1. HfK2O9Si3 in P6_3/m: r2SCAN with spin–orbit coupling r2SCAN band gap with spin-orbit coupling 5.61 eV
2. O6Se2Si in P2_1/c: r2SCAN with spin–orbit coupling r2SCAN band gap with spin-orbit coupling 5.08 eV
3. AsCs2F6Tl in Fm-3m: r2SCAN with spin–orbit coupling r2SCAN band gap with spin-orbit coupling 2.24 eV
4. Tl2ZrW3O12 in R-3m: r2SCAN with spin–orbit coupling r2SCAN band gap with spin-orbit coupling 2.89 eV
5. Nb2O6Sr in P6_3/mcm: r2SCAN with spin–orbit coupling r2SCAN band gap with spin-orbit coupling 4.16 eV [measured: Nb2O6Sr (P21/c): band gap = 4.18 eV (powder, UV-vis diffuse reflectance absorption edge)]
6. PbSe in Cmcm: r2SCAN with spin–orbit coupling r2SCAN band gap with spin-orbit coupling 0.71 eV [measured: PbSe (rocksalt, Fm-3m): band gap = 0.26 eV (direct)]
7. Cs2I6Se in Fm-3m: r2SCAN with spin–orbit coupling r2SCAN band gap with spin-orbit coupling 0.68 eV
8. C7H11N3O2S in P-1: r2SCAN with spin–orbit coupling r2SCAN band gap with spin-orbit coupling 3.43 eV
9. ZnAu2O4 in I41/amd: r2SCAN with spin–orbit coupling r2SCAN band gap with spin-orbit coupling 1.16 eV
10. Cl2IK7O2 in I4/mmm: r2SCAN with spin–orbit coupling r2SCAN band gap with spin-orbit coupling 1.31 eV
11. AgHgIS in P2_12_12_1: r2SCAN with spin–orbit coupling r2SCAN band gap with spin-orbit coupling 1.73 eV
12. In2Se4Zn in P3m1: r2SCAN with spin–orbit coupling r2SCAN band gap with spin-orbit coupling 0.21 eV [measured: In2Se4Zn (I-4): band gap = 1.82 eV]
13. C8H8O4F2 in P-1: r2SCAN with spin–orbit coupling r2SCAN band gap with spin-orbit coupling 2.48 eV
14. La2SSe2 in Ibam: r2SCAN with spin–orbit coupling r2SCAN band gap with spin-orbit coupling 0.63 eV
15. C13H9N3O6S4 in P-1: r2SCAN with spin–orbit coupling r2SCAN band gap with spin-orbit coupling 0.40 eV
16. Na3AlSb2 in Ibam: r2SCAN with spin–orbit coupling r2SCAN band gap with spin-orbit coupling 0.86 eV